DFT results

compound & space group & case & method & remark & result & lab value \\
\hline
RbPrSe2 & R-3m & - & r²SCAN & - & average Fermi velocity 0.388 10⁵ m/s; spin polarization ratio near the Fermi energy 100 %; highest spin magnetic moment among all atomic sites 1.882 μ_B & - \\
TiCrPd4 & C2/m & - & MACE-MPA-0 (machine-learned potential) & not the ground state & Voigt–Reuss–Hill shear modulus 53.96 GPa; Young's modulus (Voigt–Reuss–Hill average) 144.1 GPa; Poisson's ratio (Voigt–Reuss–Hill average) 0.335; polycrystalline longitudinal sound velocity 4.771 km s⁻¹; polycrystalline shear wave velocity 2.376 km s⁻¹; Debye temperature from elastic constants 320.3 K & - \\
Cd2Hg2SSe3 & P3m1 & - & r²SCAN & - & C44 11.90 GPa; Poisson's ratio (Voigt–Reuss–Hill average) 0.377; polycrystalline longitudinal sound velocity 3.301 km s⁻¹; polycrystalline shear wave velocity 1.469 km s⁻¹; Debye temperature from elastic constants 161.7 K & - \\
half-Heusler TiNiPb & - & - & GGA-PBEsol & - & C44 55.32 GPa; Poisson's ratio (Voigt–Reuss–Hill average) 0.295; polycrystalline longitudinal sound velocity 4.583 km s⁻¹; polycrystalline shear wave velocity 2.471 km s⁻¹; Debye temperature from elastic constants 315.2 K & - \\
CaMgSn2P4 & I-4 & - & GGA-PBEsol & - & average volume per atom 26.6 Å³/atom & - \\
vanadium dioxide (VO2) & Cmcm & +1.5% (001) biaxial strain & PET-OMat-S (machine-learned potential) & - & average volume per atom 12.8 Å³/atom & unstrained VO2 (P21/c): volume 9.84 Å³/atom (diffraction) \\
Ge2Bi2Te5 & Cm & +1.6% (100) biaxial strain & r²SCAN & - & energy difference ΔE with respect to the unstrained lattice 3.992 meV per atom; average in-plane stress (tensile positive) 1.209 GPa & - \\
CdI2-type SiS2 & P-3m1 & - & RPA@r2SCAN & - & ΔEf -0.79 eV/atom & SiS2 (Ibam): formation enthalpy -250.6 kJ/mol (298 K) \\
ScPbIO6 & P312 & - & GGA-PBEsol & doubtful: two programs disagree under PBEsol & median energy of optical transitions 6.454 eV & - \\
C10H6Tl2F4N4 & C2/m & pressurized to 2 GPa & HSE06+D3(BJ) & - & calculated lowest direct band-gap energy E_dir 2.993 eV & - \\
SrCaFeSnO6 & F-43m & - & BEEF-vdW & - & total magnetic moment per atom 0.40 μB/atom & - \\
Bi2AsSeCl & I-4m2 & pressurized to 2 GPa & TPSS & - & calculated electronic band gap 0.00 eV & - \\
MgAu2CoC & P4/mmm & - & SevenNet-l3i5 (machine-learned potential) & - & ΔEf 0.26 eV/atom & - \\
BeSe & P63/mmc & at 2 GPa & GW (G0W0@r2SCAN) & - & calculated electronic band gap 1.04 eV & BeSe (F-43m) at ambient pressure: band gap 4.0 eV \\
1T-vanadium ditelluride & P-3m1 & spin-polarized, FM & GGA-PBEsol & doubtful: it includes the strain energy of another functional's geometry & ΔEf -0.29 eV/atom & - \\
NbRuFeIn & F-43m & under biaxial strain of +3% in the (001) plane, other dimensions fixed & HSE & - & calculated electronic band gap 0.89 eV & - \\
Ba2Al2O5 & P4/mmm & - & DD-PBE0 & - & calculated lowest direct band-gap energy E_dir 3.331 eV & - \\
Hf2Co3Zn & P-3m1 & - & r²SCAN & - & average volume per atom 14.1 Å³/atom & - \\
Au3Ag4 & Immm & - & SevenNet-l3i5 (machine-learned potential) & - & Voigt–Reuss–Hill shear modulus 19.88 GPa; Young's modulus (Voigt–Reuss–Hill average) 56.28 GPa; Poisson's ratio (Voigt–Reuss–Hill average) 0.415; polycrystalline longitudinal sound velocity 3.199 km s⁻¹; polycrystalline shear wave velocity 1.217 km s⁻¹; Debye temperature from elastic constants 156.7 K & - \\
Ir3AlB & R-3m & - & GGA-PBEsol & - & near-Fermi-level density of states (DOS, window half-width ≈ 0.2 eV) 0.624 states/eV per atom & - \\
CrCoNi6 & I4/mmm & - & GGA-PBEsol & - & total magnetic moment per atom 0.44 μB/atom & - \\
AuPd2CuSn2 & P3m1 & +0.5% axial strain in the [1-100] direction & r2SCAN+D3(BJ)+SOC & - & near-Fermi-level density of states (DOS, window half-width ≈ 0.2 eV) 0.285 states/eV per atom; energy difference ΔE with respect to the unstrained lattice -0.045 meV per atom; uniaxial stress σ (positive in tension) -0.819 GPa & - \\
IrCo4Ag & P3m1 & - & r²SCAN & - & polycrystalline shear wave velocity 2.297 km s⁻¹; Debye temperature from elastic constants 330.7 K & - \\
Fe3Sn4 & C2/m & pressurized to 3 GPa & r²SCAN & - & total magnetic moment per atom 0.00 μB/atom & - \\